Calculated properties

PET-OMat-S (machine-learned potential) predicts that Cr₂Rh₅Pt in I4/mmm, #139 has an atomic volume of 14 Å^3/atom. GGA-PBEsol predicts that Au3Ag4Cu2In3 in P3m1 has an atomic volume of 17 Å^3/atom. MACE-MPA-0 (machine-learned potential) gives AlNi in C2/m (-1.5% biaxial strain in the (001) plane) an atomic volume of 13 Å^3/atom. As measured, unstrained AlNi (Pm-3m) has a volume of 11.96 Å³/atom (diffraction). HSE06 hybrid DFT predicts that Rb₂GeClBr₅ in I4mm, #107 has an atomic volume of 33 Å^3/atom. GGA-PBEsol predicts that Ta₃Pb in I4̄2m, #121 (-4.5% biaxial strain in the (110) plane) has an atomic volume of 19 Å^3/atom. DFT-LDA gives cobalt aluminide in R3̄m, #166 an atomic volume of 12 Å^3/atom. SevenNet-l3i5 (machine-learned potential) gives NaAg₃SnTe₄ in P4̄3m, #215 an atomic volume of 36 Å^3/atom. GGA-PBEsol predicts that Cd₅HgS₃Te₃ in Cm, #8 has an atomic volume of 29 Å^3/atom. PET-OMat-S (machine-learned potential) predicts that plutonium disilicide in Cmmm, #65 has an atomic volume of 18 Å^3/atom. As measured, PuSi2 (I41/amd) has a volume of 17.99 Å³/atom (diffraction). GGA-PBEsol predicts that BaZrN₂ in R3̄m, #166 (+0.8% biaxial strain in the (10-10) plane) has an atomic volume of 16 Å^3/atom. GGA-PBEsol gives RuIr₄Ni₅ in P3m1, #156 an atomic volume of 12 Å^3/atom. PET-OMAD-S (machine-learned potential) gives In₅AlAs₄Sb₂ in P3m1, #156 an atomic volume of 29 Å^3/atom. PET-MAD-S 1.6 (machine-learned potential) gives NaLa2TlSe3S in Pm an atomic volume of 30 Å^3/atom. MACE-MPA-0 (machine-learned potential) gives Fe₅Ni₆Si in C2/m, #12 an atomic volume of 11 Å^3/atom. HSE06 hybrid DFT predicts that Ca₂GeS₄ in P2₁/m, #11 has an atomic volume of 23 Å^3/atom. r2SCAN meta-GGA predicts that MoCo₃Si₅ in P3m1, #156 has an atomic volume of 13 Å^3/atom. BEEF-vdW predicts that boron monosulfide in P6₃/mmc, #194 has an atomic volume of 11 Å^3/atom. r2SCAN meta-GGA gives Y₂Nb₂CSi₂ in C2/m, #12 an atomic volume of 19 Å^3/atom. rev-vdW-DF2 predicts that InAl3P3Sb in Pmm2 (+1% uniaxial strain along [001]) has an atomic volume of 24 Å^3/atom. r2SCAN meta-GGA predicts that CdPb₂SnTe₃S in Pm, #6 has an atomic volume of 31 Å^3/atom. rev-vdW-DF2 gives ZrTaSnS₆ in Cm, #8 an atomic volume of 22 Å^3/atom. GGA-PBEsol predicts that MoFe₂B₄ in Immm, #71 has an atomic volume of 8 Å^3/atom. As measured, MoFe2B4 (Immm) has a volume of 8.47 Å³/atom (diffraction). HSE06 hybrid DFT predicts that tetragonal perovskite strontium stannate has an atomic volume of 13 Å^3/atom. Measurements on SrSnO3 (Pnma) find a volume of 13.07 Å³/atom (diffraction). r2SCAN meta-GGA gives gold(III) bromide in R3̄m, #166 an atomic volume of 30 Å^3/atom. As measured, AuBr3 (P21/c) has a volume of 30.66 Å³/atom (diffraction). rigid-ion Morse (force field) predicts that Ba₃NiO₄ in R3̄c, #167 (+1% uniaxial strain along [0001]) has an atomic volume of 19 Å^3/atom. r2SCAN meta-GGA predicts that MoSiC₂ in P4̄m2, #115 (at 2.5 GPa) has an atomic volume of 12 Å^3/atom. r2SCAN meta-GGA predicts that In₄GaP₃As₂ in Imm2, #44 (+2% biaxial strain in the (001) plane) has an atomic volume of 26 Å^3/atom. GGA-PBEsol gives Ru2NiCu5 in C2/m (at 5 GPa) an atomic volume of 12 Å^3/atom. GGA-PBEsol gives MgCdZnSnS₄ in I4̄, #82 an atomic volume of 24 Å^3/atom. HSE06 hybrid DFT predicts that Ba2Cu2Cd2Te5 in C2/m has an atomic volume of 32 Å^3/atom. EAM (force field) predicts that MoPd₃ in R3̄m, #166 has an atomic volume of 15 Å^3/atom. GFN1-xTB (tight binding) predicts that Ge₂Si₂C in Imm2, #44 has an atomic volume of 18 Å^3/atom.